DFT results

formula, space group, method, result, expt.
Cs2MnSe2, "P2/m, No. 10", HSE06, "calculated smallest direct band-gap energy Eg,dir 2.54 eV", -
PbZn2O4, "P4122, No. 91", HSE06, "calculated smallest direct band-gap energy Eg,dir 1.95 eV; calculated Eg^SOC 1.96 eV", -
antifluorite sodium oxide, -, HSE06, "calculated smallest direct band-gap energy Eg,dir 3.59 eV", -
Sr3As2O4F4, P21/c, HSE06, "calculated smallest direct band-gap energy Eg,dir 5.29 eV; mass per unit volume 4.11 g/cm^3; E_compound − E_competing phases 16 meV/atom", -
Tl2GaCl9, "C2221, No. 20", r2SCAN, "calculated smallest direct band-gap energy Eg,dir 1.58 eV; calculated Eg^SOC 1.52 eV", -
AgCrO4, Pnma, r2SCAN+U, "calculated smallest direct band-gap energy Eg,dir 0.29 eV", -
MoSi2N4, "R3m, No. 160", HSE06, "calculated smallest direct band-gap energy Eg,dir 2.88 eV; calculated Eg^SOC 2.53 eV", "MoSi2N4 (P-6m2): band gap 1.94 eV (film, 2D layer grown by CVD)"
Ca5Sn2As6, "P2/m, No. 10", HSE06, "calculated smallest direct band-gap energy Eg,dir 0.48 eV; calculated Eg^SOC 0.42 eV", -
LiNbO3-type magnesium titanate, -, HSE06, "calculated smallest direct band-gap energy Eg,dir 5.39 eV; mass per unit volume 3.94 g/cm^3; E_compound − E_competing phases 24 meV/atom", "MgTiO3 (R-3): band gap 3.7 eV (298 K); MgTiO3 (hexagonal, R-3): density 3.85 g/cm³ (298 K)"
SrCa4O5, C2/m, HSE06, "calculated smallest direct band-gap energy Eg,dir 5.48 eV", -
KMg4As3, "P4/mmm, No. 123", HSE06, "calculated smallest direct band-gap energy Eg,dir 1.87 eV; calculated Eg^SOC 1.59 eV", -
CsRbBa3PtHfTa2O13, "Cmcm, No. 63", HSE06, "calculated smallest direct band-gap energy Eg,dir 3.06 eV", -
Bi6UO12, R-3, HSE06, "calculated smallest direct band-gap energy Eg,dir 3.33 eV", -
SrAl2Te2SeS, "R3m, No. 160", HSE06, "calculated smallest direct band-gap energy Eg,dir 2.54 eV; calculated Eg^SOC 2.38 eV", -
BiMg3Al5Te9, "P1, No. 1", HSE06, "calculated smallest direct band-gap energy Eg,dir 2.53 eV; calculated Eg^SOC 2.23 eV", -
orthorhombic bismuth sulfide, -, HSE06, "calculated smallest direct band-gap energy Eg,dir 1.83 eV; calculated Eg^SOC 1.29 eV", band gap 1.3 eV (298 K); Bi2S3 (Pnma): smallest direct gap 1.7 eV (electrodeposited film)
ordered In0.25Ga0.75N, "Pmn21, No. 31", HSE06, "calculated smallest direct band-gap energy Eg,dir 2.34 eV; calculated Eg^SOC 2.33 eV", "In0.25Ga0.75N (alloy, wurtzite, P63mc): band gap 2.71 eV (film, spectroscopic ellipsometry)"
KAc3GeTe3, I4132, HSE06, "calculated smallest direct band-gap energy Eg,dir 0.79 eV", -
NaNO3, R-3, HSE06, "calculated smallest direct band-gap energy Eg,dir 4.54 eV", -
Cs10Mg7Zn3As10, "P-4m2, No. 115", HSE06, "calculated smallest direct band-gap energy Eg,dir 1.20 eV; calculated Eg^SOC 1.09 eV", -
Y4N2Po3, C2/m, HSE06, "calculated smallest direct band-gap energy Eg,dir 1.20 eV; calculated Eg^SOC 0.23 eV", -
TlIn2AlS4, "C2/c, No. 15", HSE06, "calculated smallest direct band-gap energy Eg,dir 2.50 eV; mass per unit volume 4.38 g/cm^3; E_compound − E_competing phases 58 meV/atom", -
LuYAl2O6, Pmn21, HSE06, "calculated smallest direct band-gap energy Eg,dir 7.70 eV; calculated Eg^SOC 7.64 eV", -
LaAg2GaSe4, I222, HSE06, "calculated smallest direct band-gap energy Eg,dir 1.01 eV; calculated Eg^SOC 0.75 eV; mass per unit volume 6.20 g/cm^3; E_compound − E_competing phases 69 meV/atom", -